Computed values

When Ca2Sc2O5 (space group P4/mmm) is calculated with DFT (r2SCAN), the atomic volume is 13.5 Å³ per atom.

We ran RS-DDH+SOC on Sr₂HfTe₄ (space group Pbam) and found that its theoretical lowest direct band-gap energy E_dir is 0.929 eV.

When Ca₄Sn₂SeS₇ (space group Pm) is calculated with MACE-MPA-0 (machine-learned potential), the heat of formation is -1.37 eV/atom.

When InGa4Bi5 (space group I-4m2) is calculated with DFT (PBEsol), the DOS within ~0.2 eV of EF is 0.129 states/eV per atom, the VRH shear modulus G is 17.46 GPa, the Young's modulus E in the Hill approximation is 45.78 GPa, the C11 is 65.40 GPa, the C12 is 23.40 GPa and the C13 is 32.30 GPa.

When aluminum antimonide (space group P6₃/mmc) is calculated with r²SCAN+D3(BJ) (remark: doubtful), the DOS within ~0.2 eV of EF is 0.305 states/eV per atom.

When Fe₃Ga (space group Immm) is calculated with DFT (r2SCAN), the lowest ω_opt(Γ) (< 0 if imaginary) is 137.2 cm-1.

We ran hybrid DFT (HSE06) on Hf₂CAs (space group P6₃/mmc) and found that its DOS within ~0.2 eV of EF is 0.370 states/eV per atom.

When CsAgBr₂ (space group R-3m) is calculated with DFT (r2SCAN), the static k value is 8.8.

We ran AM05 on MnCd₃Se₄ (space group P-42m) and found that its maximum site-projected spin moment is 4.173 μB.

When LSO (space group C2/c) is calculated with DFT (PBEsol), the heat of formation is -3.24 eV/atom.

We ran AM05 on LuIr (space group P6₃/mmc) (-1.2% strain applied along the [0001] axis) and found that its theoretical E_gap is 0.00 eV.

We ran DFT (PBEsol) on Ru2Al3 (space group I4/mmm) (-4.5% biaxial strain in the (110) plane, other dimensions held) (remark: without LO-TO splitting) and found that its ω_max(Γ) is 476 cm-1.

Measurements on AgCuS (Pmc21) find a volume of 17.58 Å³/atom (13 K, diffraction). When silver copper sulfide (space group P6₃/mmc) is calculated with DFT (r2SCAN), the atomic volume is 16.5 Å³ per atom.

We ran DFT (r2SCAN) on ZrRuNiZn (space group Pmmm) and found that its heat of formation is -0.42 eV/atom.

We ran DFT (r2SCAN) on RhAsSe (space group P2₁3) (-0.75% (111) biaxial strain) and found that its theoretical lowest direct band-gap energy E_dir is 1.532 eV.

We ran PET-OMat-S (machine-learned potential) on ScTiAu₂ (space group P4/mmm) (remark: without LO-TO splitting) and found that its ω_max(Γ) is 227 cm-1.

When Mn3PtP (space group P-4m2) is calculated with PBEsol+SOC, the DOS within ~0.4 eV of EF is 0.820 states/eV per atom, the maximum site-projected spin moment is 2.959 μB and the maximum on-site orbital magnetic moment (absolute value) is 0.019 μB.

When Fe₃CoPt₂ (space group P4/mmm) is calculated with MGGAC, the DOS within ~0.2 eV of EF is 0.476 states/eV per atom, the spin polarization near the Fermi level is -48.32 % and the maximum site-projected spin moment is 3.260 μB.

When Ba₃Zn₃SbAs₂H₃ (space group R3) is calculated with r²SCAN+SOC, the theoretical E_gap is 1.30 eV.

When MgZn₇S₈ (space group P3m1) is calculated with DFT (r2SCAN), the average electron effective mass is 0.21 m0.

We ran r²SCAN+D3(BJ) on Ba3As2P (space group P-62m) and found that its heat of formation is -1.29 eV/atom.

When Fe₅Ga (space group Cmmm) (-1.6% (001) biaxial strain) is calculated with DFT (r2SCAN), the total magnetic moment per atom is 2.18 μ_B/atom.

When InGaZnO4 (R-3m) is measured, the band gap is 3.5 eV (single crystal). When IGZO (space group R3m) is calculated with DD-r²SCANH, the theoretical E_gap is 4.02 eV.

We ran Stillinger-Weber (force field) on Cd3HgS3Se (space group P3m1) and found that its VRH shear modulus G is 34.10 GPa, its Young's modulus E in the Hill approximation is 86.19 GPa, its C11 is 108.6 GPa, its C12 is 38.86 GPa, its C13 is 34.83 GPa and its C33 is 113.2 GPa.

We ran DFT (r2SCAN) on RbRhTe₂ (space group P-3m1) (remark: without LO-TO splitting) and found that its ω_max(Γ) is 194 cm-1.

When AlLaPt (space group P4/nmm) is calculated with DFT (r2SCAN), the resistivity ρ at 300 K is 30.3 μΩ-cm.

When Cs₂NaAuO (space group P4/mmm) is calculated with DFT (PBEsol), the lowest ω_opt(Γ) (< 0 if imaginary) is 13.87 cm-1.

We ran DFT (r2SCAN) on tetragonal barium titanate (space group P4mm) ((110) in-plane biaxial strain of -2.4%, no out-of-plane cell relaxation) and found that its mean nearest-neighbor separation is 2.077 angstrom.

When BeCd₃ZnTe₅ (space group R3m) is calculated with PET-OMat-S (machine-learned potential), the atomic volume is 32.1 Å³ per atom.

When tetragonal diiron boride (space group I4/mcm) (under 8 GPa pressure) is calculated with SOGGA, the lowest ω_opt(Γ) (< 0 if imaginary) is 206.5 cm-1.

We ran DFT (LDA) on Ba₃In₄O₉ (space group R-3) (remark: doubtful: it includes the strain energy of another functional's geometry) and found that its heat of formation is -2.31 eV/atom.

We ran DFT (r2SCAN) on MgTe (space group Fm-3m) (+1.5% biaxial strain in the (001) plane, other dimensions held) and found that its mean nearest-neighbor separation is 2.972 angstrom, its shortest center-to-vertex distance in the Mg coordination polyhedron is 2.972 angstrom and its longest Mg–X distance (X = first-shell neighbor) is 3.017 angstrom.